BiScSb2Se2Te4 (space group Pm), +0.5% biaxial strain in the (010) plane by PET-MAD-S 1.6+D3(BJ) (machine-learned potential) -> atomic volume 30.8 Å^3/atom
K3H2F (space group P-3m1) by GGA-PBEsol -> static relative permittivity 7.2
Re2WS5Te (space group Cm) by DFT-LDA -> atomic volume 18.5 Å^3/atom
W2Mo2Se3S5 (space group Cm) by rVV10 -> calculated Eg 0.83 eV
GaAgSrGe2 (space group I-4m2) by PET-MAD-S 1.6 (machine-learned potential) -> atomic volume 21.6 Å^3/atom
HgZnS2 (space group I-42d), at 4.5 GPa by Stillinger-Weber (force field) (remark: without LO-TO splitting) -> highest optical phonon frequency at Γ 487 cm⁻¹
CuLaO2 (space group P6_3/mmc), +1% biaxial strain in the (0001) plane by PBE0 -> calculated lowest direct bandgap 4.674 eV
TlNaSe2S (space group Cm) by HSEsol -> calculated lowest direct bandgap 1.551 eV, directional harmonic mean hole mass ⟨1/mh*⟩⁻¹ 0.617 m0
CdZnHgSe3 (space group Cc) by r²SCAN+D3(BJ)-ATM -> atomic volume 26.5 Å^3/atom
GeTi3C3Sn (space group Amm2) by PET-MAD-S 1.6 (machine-learned potential) -> heat of formation 0.16 eV per atom
alpha-PbO2-type GeO2, +5.4% shear strain between [001] and [010] by r²SCAN (remark: without LO-TO splitting) -> highest optical phonon frequency at Γ 829 cm⁻¹ [lab value: unstrained GeO2 (rutile-type, P42/mnm): highest zone-centre phonon 873 cm⁻¹ (300 K, micro-Raman spectroscopy)]
open-framework Si (Si24) (space group Cmcm), +1.6% uniaxial strain along [010] by GGA-PBEsol -> calculated lowest direct bandgap 0.514 eV [lab value: unstrained Si (Cmcm): smallest direct gap 1.51 eV (single crystal, optical absorption)]